{"formula": "MoSiC2", "sg": "P3m1, no. 156", "case": "+2% biaxial strain in the (10-10) plane", "xc": "r2SCAN meta-GGA", "volume [Å³ per atom]": 11.9}
{"formula": "TaC", "sg": "P63mc, no. 186", "xc": "GGA-PBEsol", "volume [Å³ per atom]": 13.8, "experiment": "TaC (Fm-3m): volume 11.04 Å³/atom (diffraction)"}
{"formula": "zinc blende GeC", "case": "+3% biaxial strain in the (001) plane", "xc": "GGA-PBEsol", "volume [Å³ per atom]": 12.3}
{"formula": "Zn4BeTe5", "sg": "I-4m2, no. 119", "xc": "PET-OMAD-S (machine-learned potential)", "volume [Å³ per atom]": 26.8}
{"formula": "In3AlSb4", "sg": "R3m", "xc": "GGA-PBEsol", "volume [Å³ per atom]": 33.3}
{"formula": "LaTe2", "sg": "P4/nmm", "xc": "r2SCAN+D3(BJ)", "volume [Å³ per atom]": 31.7, "experiment": "volume 31.74 Å³/atom (diffraction)"}
{"formula": "CaF2-type CoSi2", "xc": "GGA-PBE", "volume [Å³ per atom]": 12.8, "experiment": "volume 12.87 Å³/atom (diffraction)"}
{"formula": "GeO2", "sg": "C2, no. 5", "xc": "GGA-PBEsol", "volume [Å³ per atom]": 19.7, "experiment": "GeO2 (P42/mnm): volume 9.26 Å³/atom (diffraction)"}
{"formula": "InBNSb", "sg": "P3m1, no. 156", "case": "+1.5% biaxial strain in the (11-20) plane", "xc": "GGA-PBEsol", "volume [Å³ per atom]": 17.5}
{"formula": "SnHfS4", "sg": "C2/m, no. 12", "xc": "PBE+D3(BJ)", "volume [Å³ per atom]": 22.3}
{"formula": "Al2ZnO4 spinel", "sg": "Fd-3m, no. 227", "case": "+1.2% biaxial strain in the (001) plane", "xc": "GGA-PBEsol", "volume [Å³ per atom]": 9.6, "experiment": "unstrained Al2ZnO4 (Fd-3m): volume 9.46 Å³/atom (diffraction)"}
{"formula": "LuYLa2O6", "sg": "P3m1, no. 156", "xc": "GGA-PBE", "volume [Å³ per atom]": 15.2}
{"formula": "TaSbV2O10", "sg": "P4, no. 75", "case": "+1.6% biaxial strain in the (001) plane", "xc": "GGA-PBEsol", "volume [Å³ per atom]": 13.1}
{"formula": "ordered Sn0.125Si0.375Ge0.5", "sg": "I-42m, no. 121", "xc": "GGA-PBE", "volume [Å³ per atom]": 23.8}
{"formula": "NaLi2F3", "sg": "Immm", "case": "at 4.5 GPa", "xc": "r2SCAN+D3(BJ)-ATM", "volume [Å³ per atom]": 8.8}
{"formula": "ordered W0.25Mo0.75S2", "sg": "Pmm2, no. 25", "case": "+0.75% biaxial strain in the (010) plane", "xc": "PET-MAD-S 1.6+D3(BJ) (machine-learned potential)", "volume [Å³ per atom]": 18.1}
{"formula": "Na2Si2O5", "sg": "Ccc2", "xc": "GGA-PBE", "volume [Å³ per atom]": 14.2, "experiment": "Na2Si2O5 (P21/c): volume 13.64 Å³/atom (diffraction)"}
{"formula": "HgSiBi2", "sg": "P3m1", "case": "at 1.5 GPa", "xc": "GGA-PBE", "volume [Å³ per atom]": 34.7}
{"formula": "RuTiSr2O6", "sg": "P4/mmm, no. 123", "case": "-1.5% biaxial strain in the (001) plane", "xc": "GGA-PBEsol", "volume [Å³ per atom]": 11.6}
{"formula": "Al5InN4As2", "sg": "Cm", "case": "-2.4% uniaxial strain along [001]", "xc": "GGA-PBEsol", "volume [Å³ per atom]": 14.5}
{"formula": "SnGeSi", "sg": "Imm2", "case": "-0.8% biaxial strain in the (100) plane", "xc": "CHGNet 0.3.0 (machine-learned potential)", "remark": "doubtful: it relaxed to a cell whose proportions differ from the given one's by over 8%", "volume [Å³ per atom]": 26.3}
{"formula": "VTaO5", "sg": "P21/m, no. 11", "xc": "vdW-DF-cx", "volume [Å³ per atom]": 12.9, "experiment": "VTaO5 (Pnma): volume 16.19 Å³/atom (diffraction)"}
{"formula": "CaO", "xc": "DFT-LDA", "volume [Å³ per atom]": 13.1, "experiment": "volume 13.95 Å³/atom (298 K, diffraction)"}
{"formula": "ordered In0.5Ga1.5NAs", "sg": "Pm, no. 6", "case": "+0.5% uniaxial strain along [010]", "xc": "MACE-MPA-0 (machine-learned potential)", "volume [Å³ per atom]": 18.4}
{"formula": "MnGeS2", "sg": "C2/m, no. 12", "xc": "GGA-PBE", "volume [Å³ per atom]": 18.6}
{"formula": "WSeTe", "sg": "P-3m1", "xc": "rev-vdW-DF2", "volume [Å³ per atom]": 23.0}
{"formula": "TiSiO4", "sg": "P21, no. 4", "xc": "rSCAN", "volume [Å³ per atom]": 20.4}
{"formula": "BaPbHf2O6", "sg": "P4/mmm", "case": "-1.6% biaxial strain in the (001) plane", "xc": "GGA-PBEsol", "volume [Å³ per atom]": 13.7}
{"formula": "Hf3Nb3C4", "sg": "P3m1", "case": "at 5 GPa", "xc": "r2SCAN meta-GGA", "volume [Å³ per atom]": 13.9}
{"formula": "CdMn", "sg": "Pm-3m, no. 221", "xc": "PET-OMat-S (machine-learned potential)", "volume [Å³ per atom]": 18.1}
{"formula": "ordered Cd0.5Zn0.5S", "sg": "P3m1, no. 156", "case": "+1.5% biaxial strain in the (11-20) plane", "xc": "DFT-LDA", "volume [Å³ per atom]": 21.9}
{"formula": "W2VCN2", "sg": "P3m1, no. 156", "case": "at 2 GPa", "xc": "CHGNet 0.3.0 (machine-learned potential)", "remark": "doubtful: it relaxed to a cell whose proportions differ from the given one's by over 8%", "volume [Å³ per atom]": 11.7}